Calculated properties

Crystal; Symmetry; Case; measured; Theory; Remark; Theoretical smallest valence-to-conduction band gap at the same k-point [eV]
19H-SiC; P3m1; -; SiC (cubic, F-43m): smallest direct gap 6.0 eV (300 K); r2SCAN; -; 3.536
cassiterite (tin dioxide); -; -1.2% (110) biaxial strain; unstrained SnO2 (P42/mnm): band gap 3.6 eV (bulk); GW (G₀W₀@PBE); -; 2.712
HfZrSe4; Pmmn; -; -; HSE06@PBE; -; 1.142
demicheleite-(Br) (bismuth sulfobromide); Pnma, orthorhombic; -; BiSBr (Pnma): smallest direct gap 2.03 eV (film, photothermal deflection spectroscopy); HSE06@PBE; -; 2.762
LiBr (lithium bromide); -; atomically thin sheet, ε_biax = +3.2% in plane; -; HSE06@PBE; -; 6.356
orthorhombic ZrWO5 (zirconium tungsten oxide); Pmm2, orthorhombic; at a pressure of 5 GPa; -; HSE06@PBE; -; 2.891
trigonal ordered In0.5Al0.5N; P3m1, trigonal; -2% (0001) biaxial strain; In0.5Al0.5N (alloy, wurtzite, P63mc): optical gap 2.56 eV (film, sputtered on sapphire, degenerate n-type 10^20-10^21 cm-3, Burstein-Moss shifted); HSEsol; -; 1.821
tetragonal ordered MgSn0.5Si0.5N2; I-4, tetragonal; +4.5% (001) biaxial strain; -; PBE+D3(BJ); -; 2.271
monoclinic ordered W0.5Mo0.5SSe; Cm, monoclinic; -0.8% uniaxial deformation along [010]; W0.5Mo0.5SSe (alloy, P63/mmc): optical gap 1.74 eV (nanostructure, UV-Vis absorbance); GW (G₀W₀@PBE); -; 1.664
tetragonal LaYGa2O6 (lanthanum yttrium gallium oxide); P4/mmm, tetragonal; -; -; PBE; -; 3.038
tetragonal SrPbZr2O6 (strontium lead zirconium oxide); P4/mmm, tetragonal; -; -; HSE06; -; 4.413
orthorhombic MgZr2O5 (magnesium zirconium oxide); Cmcm, orthorhombic; -; -; PBE; -; 4.436
monoclinic SnSi2O6; C2, monoclinic; +1% uniaxial deformation along [100]; -; r2SCAN+D3(BJ); -; 4.027
oldhamite (calcium sulfide); -; at a pressure of 0.5 GPa; CaS (Fm-3m) at ambient pressure: smallest direct gap 5.34 eV; HSE06@PBE; -; 4.464
trigonal ordered GaTe0.5Se0.5; P-3m1, trigonal; -1.2% uniaxial deformation along [0001]; GaTe0.5Se0.5 (alloy, monoclinic, C2/m): band gap 1.8 eV (nanostructure, photoluminescence); HSE06; -; 1.045
lonsdaleite germanium; -; -; -; r2SCAN; doubtful: the gap is so narrow that the bands may be crossed or inverted; 0.099